Calculated properties

Al3CuNiIr (space group P4mm, No. 99) by HSE06 hybrid DFT => cell volume per atom 12.7 Å³/atom
B4 magnesium selenide, +1.2% isotropic strain within the (11-20) plane by r2SCAN meta-GGA => cell volume per atom 26.5 Å³/atom
GaZn2SrSi (space group I4mm, No. 107) by HSE06 hybrid DFT => cell volume per atom 19.9 Å³/atom
Ba2CoAgN (space group P4/mmm) by AM05 => cell volume per atom 23.0 Å³/atom
RbInSe (space group Cmcm) by vdW-DF2 => cell volume per atom 39.3 Å³/atom
GaBNP (space group P3m1, No. 156), -3% isotropic strain within the (10-10) plane by vdW-DF-cx => cell volume per atom 11.4 Å³/atom
AuNa4Br2Cl (space group P2/m, No. 10) by r2SCAN meta-GGA => cell volume per atom 25.4 Å³/atom
Zn2Sc3Ge (space group P-3m1, No. 164) by PET-MAD-S 1.6 (machine-learned potential) => cell volume per atom 18.5 Å³/atom
Zn6S5Te (space group Cm) by HSE06 hybrid DFT => cell volume per atom 21.3 Å³/atom
yttrium oxybromide (space group P4/nmm, No. 129) by SevenNet-0 (machine-learned potential) (remark: doubtful: it relaxed to a cell whose proportions differ from the given one's by over 8%) => cell volume per atom 23.3 Å³/atom
Ag5Sr (space group F-43m, No. 216) by vdW-DF => cell volume per atom 22.9 Å³/atom [lab value: Ag5Sr (P6/mmm): volume 21.47 Å³/atom (diffraction)]
β-molybdenum monoboride, +3.6% isotropic strain within the (100) plane by DFT (PBEsol) => cell volume per atom 10.6 Å³/atom [lab value: unstrained MoB (I41/amd): volume 10.23 Å³/atom (diffraction)]
Al3V2 (space group C2/m, No. 12), uniaxial strain ε = +2% along [001] by r2SCAN meta-GGA => cell volume per atom 14.5 Å³/atom
Sr3Ga2O6 (space group I4/mmm) by SevenNet-0 (machine-learned potential) => cell volume per atom 14.1 Å³/atom
ScCuSiTe4 (space group I-4, No. 82) by r2SCAN meta-GGA => cell volume per atom 32.5 Å³/atom
L21 GaRu2V by r2SCAN meta-GGA => cell volume per atom 13.4 Å³/atom
ZnHg5Se2Te4 (space group P3m1, No. 156) by SCAN+rVV10 => cell volume per atom 31.1 Å³/atom
ScAlN2 (space group P4/nmm) by PET-OMAD-S (machine-learned potential) => cell volume per atom 9.9 Å³/atom
Li2Si (space group R-3m, No. 166) by AM05 => cell volume per atom 16.4 Å³/atom
TiHf3CN3 (space group Amm2, No. 38) by MACE-MPA-0 (machine-learned potential) => cell volume per atom 11.3 Å³/atom
SnIn (space group P4/mmm, No. 123) by PET-OMat-S (machine-learned potential) => cell volume per atom 28.0 Å³/atom
CsCl-type potassium hydride, +1.2% isotropic strain within the (001) plane by PET-OMat-S+D3(BJ) (machine-learned potential) => cell volume per atom 19.0 Å³/atom [lab value: unstrained KH (Fm-3m): volume 23.15 Å³/atom (diffraction)]
NbGeAs (space group I4mm, No. 107) by r2SCAN meta-GGA => cell volume per atom 16.4 Å³/atom
La4TeSe3S2 (space group Pm, No. 6) by PET-OMat-S+D3(BJ) (machine-learned potential) => cell volume per atom 31.6 Å³/atom